| Compound | Space group | Case | measured | Functional | Remark | Result |
|---|---|---|---|---|---|---|
| tetragonal Cr4N3 | I4/mmm | - | - | DFT (PBEsol) | doubtful | volume 8.9 Å³ per atom |
| hexagonal ordered ScZnSi0.5Ge0.5 | P-6m2 | - | - | DFT (PBEsol) | - | density 5.411 g/cm³; mean distance to the nearest neighbour 2.565 Å; lattice constant a 4.154 Å; lattice constant c 6.599 Å; mean distance from the Sc site to its 12 nearest neighbours 2.911 Å |
| tetragonal RuSe2 | P42/mnm | - | - | r2SCAN meta-GGA | - | mean distance to the nearest neighbour 2.445 Å; lattice constant a 5.634 Å; lattice constant c 3.839 Å; mean distance from the Se site to its 3 nearest neighbours 2.455 Å |
| triclinic C7H6BrN3O4S2 | P1 | - | - | r²SCAN+D3(BJ) | doubtful | mean electron effective mass 4.12 electron masses |
| monoclinic La2O9SiTi2 | C2/m | - | volume 12.42 Å³/atom (diffraction) | SevenNet-l3i5+D3(BJ) (machine-learned potential) | - | volume 12.5 Å³ per atom |
| rhombohedral C7Si4Ti3 | R3m | P = 1.5 GPa | - | r2SCAN meta-GGA | - | onset of strong absorption (10 per μm) 1.529 eV; reflectance at 589 nm 33.78 %; refractive index at 589 nm 3.596; extinction coefficient at 589 nm 0.774; refractive index at 193 nm 2.530; extinction coefficient at 193 nm 1.530 |
| monoclinic Cs4O4Ru | C2/m | - | - | HSE06 hybrid DFT | - | net magnetic moment 0.22 μB per atom |
| trigonal Al9N2Tl3 | P-3m1 | - | - | HSE06 hybrid DFT | - | volume 18.4 Å³ per atom |
| monoclinic MnS3Sn | P21/m | same cell size and shape as CoMnS3 | - | HSE06 hybrid DFT | - | net magnetic moment 0.04 μB per atom |
| tetragonal CoMn2Ni2Pt | P4mm | - | - | DFT-LDA | - | formation energy 0.10 eV per atom |
| hexagonal Cu5Hg | P-62m | - | - | HISS | - | lowest optical phonon at the zone centre (negative if imaginary) 90.22 cm⁻¹ |
| Ga3In3P2Sb4 | Cm | +3% biaxial strain in the (001) plane | - | HSE06 hybrid DFT | - | calculated smallest direct gap 0.272 eV |
| orthorhombic BaO3Zn2 | Immm | - | - | optB88-vdW | - | volume 13.6 Å³ per atom |
| tetragonal Co2NiPd | P4/nmm | - | - | PET-OMat-S (machine-learned potential) | - | formation energy 0.04 eV per atom |
| tetragonal Fe5Mn3 | I4/mmm | - | - | DFT (PBEsol) | without LO-TO splitting | highest zone-center phonon frequency 309 cm⁻¹ |
| tetragonal Fe4MoV5 | P4/mmm | - | - | PET-OMat-S (machine-learned potential) | - | bulk modulus 198 GPa |
| cubic Ba2IrO6Zn | Fm-3m | - | - | MACE-MPA-0 (machine-learned potential) | - | shear modulus (Hill average) 42.84 GPa; Young's modulus (Hill average) 114.2 GPa; Poisson's ratio (Hill average) 0.333; longitudinal speed of sound in a polycrystal 4.780 km/s; transverse speed of sound in a polycrystal 2.391 km/s; elastic Debye temperature 331.9 K |
| Sc4RhAg3 | P4/mmm | - | - | DFT (PBEsol) | - | bulk modulus 103 GPa |
| ordered InTe0.5Se0.5 | - | 2D sheet | - | HSEsol | doubtful | electron affinity 4.22 eV |
| tetragonal Al3CoCu8Ti4 | P4/mmm | biaxial ε_∥ = +0.8%, (001) plane | - | EAM (force field) | doubtful: it relaxed to a cell whose proportions differ from the given one's by over 8% | energy relative to the unstrained cell 0.176 meV/atom; mean in-plane stress, positive in tension 0.240 GPa |
| monoclinic NbSe2 | C2/m | - | - | SevenNet-l3i5 (machine-learned potential) | doubtful: it includes the strain energy of another functional's geometry | formation energy -0.80 eV per atom |
| orthorhombic CdO4SnZn2 | Imm2 | - | - | SevenNet-0+D3(BJ) (machine-learned potential) | - | formation energy -1.09 eV per atom |
| monoclinic O8Pb2Sn3 | C2/m | - | - | WC | doubtful: it includes the strain energy of another functional's geometry | formation energy -1.54 eV per atom |
| tetragonal Hf8Zn | I4/mmm | - | - | PET-MAD-S 1.6 (machine-learned potential) | - | volume 21.2 Å³ per atom |